DFT results

hexagonal Te2Se (P63mc)
functional: rVV10
atomic volume: 31.6 Å^3/atom

trigonal Ba2H2O2ClBr (P3m1)
functional: r2SCAN
atomic volume: 22.9 Å^3/atom

tetragonal LuScV2O8 (I-4m2)
functional: AM05
atomic volume: 12.3 Å^3/atom

orthorhombic Ba2Br5 (Ibam)
functional: rev-vdW-DF2
atomic volume: 33.3 Å^3/atom

SbS2 (C2/m)
functional: r2SCAN+D3(BJ)
atomic volume: 23.9 Å^3/atom

tetragonal NaCuAsO4 (I-4)
functional: MACE-MPA-0 (machine-learned potential)
atomic volume: 14.7 Å^3/atom
lab value: NaCuAsO4 (P21/c): volume 12.06 Å³/atom (293 K, diffraction)

tetragonal ordered AlP0.8As0.2 (I-4m2)
functional: PBEsol
atomic volume: 20.9 Å^3/atom

orthorhombic LuScGe2 (Amm2)
functional: r2SCAN
atomic volume: 20.0 Å^3/atom

La2Se3 (C2/c)
functional: PBEsol
atomic volume: 33.5 Å^3/atom

Pd5In (R32)
functional: PBEsol
atomic volume: 15.3 Å^3/atom

WIrGe (F-43m)
functional: PET-MAD-S 1.6 (machine-learned potential)
atomic volume: 17.3 Å^3/atom

CoPt2Si6 (P-3m1)
functional: r2SCAN
atomic volume: 14.7 Å^3/atom

orthorhombic Tl2PdO2 (Cmc21)
functional: r2SCAN0
atomic volume: 20.2 Å^3/atom

hexagonal YAuIn (P-62m)
functional: r2SCAN
atomic volume: 22.8 Å^3/atom
lab value: volume 22.24 Å³/atom (diffraction)

tetragonal TaSiP (P4/nmm)
functional: LDA
atomic volume: 14.7 Å^3/atom

2H-CuAlO2 (P63/mmc), +0.8% biaxial strain in the (10-10) plane
functional: rigid-ion Morse (force field)
atomic volume: 10.0 Å^3/atom
lab value: unstrained CuAlO2 (P63/mmc): volume 9.99 Å³/atom (diffraction)

tetragonal Lu2ZrRh (P4/mmm)
functional: PBEsol
atomic volume: 21.5 Å^3/atom

NbNi2 (Immm), +3.6% biaxial strain in the (001) plane
functional: r2SCAN
atomic volume: 13.4 Å^3/atom

orthorhombic Cu2CdHfSe2Te2 (Fmm2)
functional: PBEsol
atomic volume: 26.2 Å^3/atom

cubic PO2 (Im-3)
functional: r2SCAN+D3(BJ)
remark: doubtful
atomic volume: 14.6 Å^3/atom

AuSnSb (P3m1), at 3 GPa
functional: PET-MAD-S 1.6 (machine-learned potential)
remark: doubtful: it relaxed to a cell whose proportions differ from the given one's by over 8%
atomic volume: 24.1 Å^3/atom

Y2O2Te (I4/mmm), +1.6% biaxial strain in the (110) plane
functional: r2SCAN
atomic volume: 19.7 Å^3/atom

tetragonal ZrW2B2 (I4/mmm)
functional: PBEsol
atomic volume: 12.9 Å^3/atom

cubic Ta7Ir (Pm-3)
functional: LAK
atomic volume: 18.3 Å^3/atom